First-principles data

## RbKPtI6 (space group F-43m)
PET-OMat-S (machine-learned potential) results
energy of formation: -0.90 eV per atom

## In5GaAl2N6Sb2 (space group Pm, No. 6)
DFT (LDA) results
remark: doubtful: it includes the strain energy of another functional's geometry
energy of formation: -0.46 eV per atom

## Ca3MgO4 (space group P4/mmm, No. 123)
DFT (PBEsol) results
energy of formation: -2.90 eV per atom

## LaScO3 (space group P3m1, No. 156)
DFT (PBE) results
energy of formation: -3.50 eV per atom

## Nb2InC MAX phase
PET-OMAD-S (machine-learned potential) results
energy of formation: -0.50 eV per atom

## ZrWSi2 (space group Pmmm, No. 47)
DFT (PBE) results
remark: doubtful: it includes the strain energy of another functional's geometry
energy of formation: -0.13 eV per atom

## Ta5W3C8 (space group R-3m, No. 166)
DFT (PBEsol) results
energy of formation: -0.36 eV per atom

## Sc5Al3N8 (space group P-6m2, No. 187), ordered P-6m2 structure with 25% unlike-atom pairs
DFT (PBEsol) results
energy of formation: -1.65 eV per atom

## CaGa2 (space group P6/mmm, No. 191), relaxed from P6/mmm
DFT (PBEsol) results
energy of formation: -0.51 eV per atom
experiment: CaGa2 (P63/mmc): formation enthalpy -116 kJ/mol (give or take 0.05, at 298 K, by liquid-gallium solution calorimetry)

## HgCl2, two-dimensional structure
PET-MAD-S 1.6 (machine-learned potential) results
energy of formation: -0.74 eV per atom

## MoSeTe (space group P-3m1, No. 164)
DFT (LDA) results
remark: doubtful: it includes the strain energy of another functional's geometry
energy of formation: -0.49 eV per atom

## In2PAs (space group I-42d, No. 122)
DFT (LDA) results
energy of formation: -0.21 eV per atom

## Ga4P3Sb (space group Amm2, No. 38)
PBE+D3 results
remark: doubtful: it includes the strain energy of another functional's geometry
energy of formation: -0.30 eV per atom

## Ti2PtSe2Te4 (space group P3m1, No. 156)
DFT (PBE) results
remark: doubtful: it includes the strain energy of another functional's geometry
energy of formation: -0.69 eV per atom

## Na3CaYSe4 (space group P-43m, No. 215)
rSCAN results
remark: doubtful: it includes the strain energy of another functional's geometry
energy of formation: -1.48 eV per atom

## SiO2 (space group I41/amd, No. 141)
DFT (PBEsol) results
energy of formation: -2.66 eV per atom
experiment: SiO2 (phase not stated): formation enthalpy -911 kJ/mol (298 K, crystalline)

## B2 NbRu (space group Pm-3m)
RPBE results
energy of formation: -0.18 eV per atom

## Mn2FeNi3 (space group Pmmm, No. 47)
RPBE results
remark: doubtful: it includes the strain energy of another functional's geometry
energy of formation: -0.03 eV per atom

## BSc2N3 (space group P3m1)
DFT (PBE) results
remark: doubtful: it includes the strain energy of another functional's geometry
energy of formation: -0.90 eV per atom

## In3Al5N8 (space group Cm, No. 8)
DFT (PBEsol) results
energy of formation: -0.84 eV per atom

## HfZrN2 (space group Fdd2, No. 43)
PET-MAD-S 1.6 (machine-learned potential) results
energy of formation: -1.95 eV per atom

## Fe2PtNi (space group Cmmm, No. 65)
PET-OMat-S (machine-learned potential) results
energy of formation: -0.14 eV per atom

## Fe3OF5 (space group C2/m, No. 12)
PBE+U results
energy of formation: -2.43 eV per atom

## LiNd2Co2 (space group P4/mbm, No. 127)
DFT (PBE) results
energy of formation: 0.04 eV per atom